Simulation summary

* Y2SeS2 in Immm: diffusion Monte Carlo on cohesion (with LDA's fixed nodes) cohesive energy by diffusion Monte Carlo 5.79 eV per atom
* Mn3FePt5Ga in P4/nmm, no. 129: r²SCAN largest atomic moment 4.07 μB, magnetisation 0.00 T, size of the spin polarisation at Fermi level 0.0 %, lead of parallel spins over the best other order -168 meV per magnetic atom
* CaSi2CN2 in Cm, no. 8: r²SCAN shear modulus 110 GPa, Young's modulus 277 GPa
* Ba3MoB2O9 in Cm, no. 8: r²SCAN density 5.25 g/cm³, energy above competing phases 37 meV/atom, cohesive energy 6.16 eV/atom
* Cs2AgCuO4 in Amm2, no. 38: HSE computed least direct gap 3.15 eV
* scheelite-type HfSiO4: DD-r²SCANH with spin-orbit coupling excess of the least direct gap over the band gap by DD-r2SCANH 0.15 eV
* TcO(SeO3) in P21/m: HSE computed least direct gap 2.58 eV
* BaSeO4 in Cmcm, no. 63: r²SCAN magnetic moment 0.00 μB/atom
* rocksalt MnSe, transition: Néel: PBE linear response, mean field mean-field Néel temperature by linear response 248 K
* Ag2TcF6 in P42/mnm, no. 136: r²SCAN spin polarisation of a current along its best direction 0.0 %, largest altermagnetic splitting 0.00 eV, mean altermagnetic splitting 0.000 eV, lead of the best altermagnetic order over the best other -0.2 meV per magnetic atom
* spinel ZnCr2O4: r²SCAN+U computed least direct gap 3.09 eV
* phenakite (Be2SiO4): HSE volume 8.8 Å³/atom [measured: volume 8.75 Å³/atom (298 K, diffraction)]